First-principles data

Calculations on GeO4Zr (P21/c, no. 14) with rigid-ion Morse (force field) yield a bulk modulus B of 264 GPa. Measurements on GeO4Zr (I41/a) find a bulk modulus of 238 GPa (high-pressure angle-dispersive powder X-ray diffraction).

Calculations on C8MoSi7 (R3m, no. 160) (+1% uniaxial strain along [0001]) with r²SCAN yield a V/N of 10.7 Å³/atom.

Calculations on Ag6O8SiW (R3, no. 146) with HSE06 yield a calculated minimum direct energy gap of 2.127 eV.

Calculations on ordered Mg0.25Cd0.75O (Cm, no. 8) with PBE yield a V/N of 15.6 Å³/atom.

Calculations on ordered CsIn0.5Al0.5Cl3 (Fm-3m, no. 225) (on the lattice of Cs2InAlBr6) with HSE06@PBE yield a calculated minimum direct energy gap of 4.508 eV.

With r²SCAN, we obtain for AlTa (Pm-3m, no. 221) a DOS within ~0.2 eV of E_F of 0.905 states/eV per atom, a ⟨v_F⟩ of 4.653 10⁵ m/s and an energy relative to the CuPt-type phase of 153.6 meV/atom.

Calculations on rutile O2V (P42/mnm, no. 136) (started as rutile) with SevenNet-l3i5 (machine-learned potential) (remark: doubtful: it relaxed to a cell whose proportions differ from the given one's by over 8%) yield a ΔE relative to I4/mmm of -47.87 meV/atom.

With PBE, we obtain for GaIr4Sr2Zr2 (C2/m, no. 12) a V/N of 21.1 Å³/atom.

With r2SCAN+rVV10, we obtain for InTe (P63/mmc, no. 194) (+1.5% uniaxial strain along [11-20], other dimensions held) (remark: without LO-TO splitting) a highest optical phonon frequency at Γ of 204 1/cm.

With PBE, we obtain for ordered TiPtSi0.5Ge0.5 (P-4m2, no. 115) (remark: without LO-TO splitting) a highest optical phonon frequency at Γ of 329 1/cm.

Calculations on C3Ge5Si2 (Cm, no. 8) with PET-MAD-S 1.6 (machine-learned potential) yield a formation enthalpy of 0.67 eV atom⁻¹.

Calculations on GaMn3 (Pm-3n, no. 223) (+1% uniaxial strain along [111]) with PBEsol yield a V/N of 11.3 Å³/atom.

Calculations on L12 AgCu3 (Pm-3m, no. 221) (+1% biaxial strain in the (001) plane) with LDA (remark: doubtful) yield a ⟨v_F⟩ of 8.522 10⁵ m/s.

Calculations on AsNb3P2 (Cm, no. 8) (Cm order with 42% unlike pairs) with PBE (remark: doubtful: it includes the strain energy of another functional's geometry) yield a ΔE relative to the Cm ordered structure (25% unlike pairs) of 4.301 meV/atom.

With PET-OMat-S (machine-learned potential), we obtain for AlB2Cr2 MAB phase a V/N of 9.4 Å³/atom.

Calculations on Sn (Pm-3m) with PBE yield a ρ of 6.757 g/cm^3, a mean nearest-neighbour distance of 3.078 Å, a lattice parameter a of 3.078 Å and an average of the 3 shortest interatomic distances from the Sn site of 3.078 Å. In the lab, Sn (body-centred tetragonal, I41/amd) shows a density of 7.28 g/cm³.